We ran PBEsol on L10 NiFe and found that its longitudinal speed of sound in a polycrystal is 6.258 km/s, its transverse speed of sound in a polycrystal is 3.446 km/s and its elastic Debye temperature is 517.5 K. As measured, NiFe (alloy, Fm-3m) has a Debye temperature of 419 K (from elastic constants, from low-temperature single-crystal elastic constants). When LiAlGe [F-43m] is calculated with r²SCAN, the Poisson's ratio (Hill average) is 0.146, the longitudinal speed of sound in a polycrystal is 6.469 km/s, the transverse speed of sound in a polycrystal is 4.165 km/s and the elastic Debye temperature is 520.6 K. When NbVWS8 [Cm] (P = 1 GPa) is calculated with rev-vdW-DF2, the density of states within about 0.4 eV of the Fermi level is 0.308 states/eV per atom. When CoNi3 [P4/mmm] is calculated with PET-OMat-S (machine-learned potential), the volume is 10.9 Å³/atom.